Calculated properties

Within G0W0 with spin-orbit coupling, SiTeS (space group P-1) is found to have a computed band-gap energy of 2.51 eV.
Within HSE06 hybrid DFT, Al5SbSi2Te4 (space group C2/m, #12) is found to have a computed band-gap energy of 1.36 eV.
Within r2SCAN meta-GGA, the magnesium zirconium oxide Mg2ZrO4 (space group C2/m, #12) is found to have a computed band-gap energy of 4.48 eV.
Measurements on Hf3N4 (cubic Th3P4 type, I-43d) find a band gap of 1.8 eV (nearly direct; spectroscopy combined with theory, soft X-ray spectroscopy). Hf3N4 (space group R-3m) was studied in r2SCAN meta-GGA, where its computed band-gap energy equals 1.71 eV.
the W-Mo compound WMo (space group Cmmm, #65) was studied in r2SCAN meta-GGA, where its computed band-gap energy equals 0.00 eV.
Within HSE06+D3, Ge7Se12F4 (space group I-4, #82) is found to have a computed band-gap energy of 2.12 eV.
Within r2SCAN meta-GGA, the bismuth titanium oxide Bi2TiO5 (space group P1, #1) is found to have a computed band-gap energy of 3.13 eV.
the cesium thallium chloride Cs3TlCl4 (space group P4/mmm, #123) was studied in evGW0, where its computed band-gap energy equals 6.84 eV.
Within HSE06 hybrid DFT, the palladium zirconium tungsten oxide PdZr7W16O64 (space group R3, #146) is found to have a computed band-gap energy of 3.44 eV.
S4O11 (space group P21, #4) was studied in r2SCAN meta-GGA, where its computed band-gap energy equals 3.32 eV.
Within HSE06 hybrid DFT, the scandium chromium vanadium oxide ScCrV2O6 (space group R3, #146) is found to have a computed band-gap energy of 2.90 eV.
Within r2SCAN meta-GGA, BaCuAl (space group P213) is found to have a computed band-gap energy of 0.00 eV.
MgSi2O5 (space group Cmme, #67) was studied in HSE06 hybrid DFT, where its computed band-gap energy equals 6.79 eV.
Experiment gives YOF (R-3m) a band gap of 7.2 eV (powder). YOF (space group P21/c, #14) was studied in HSE06 hybrid DFT, where its computed band-gap energy equals 6.66 eV.
Within r2SCAN meta-GGA, the barium copper silicide BaCuSi (space group C2/m, #12) is found to have a computed band-gap energy of 0.00 eV.
MnRh2GaAl3 (space group R3m) was studied in HSE06 hybrid DFT, where its computed band-gap energy equals 0.00 eV.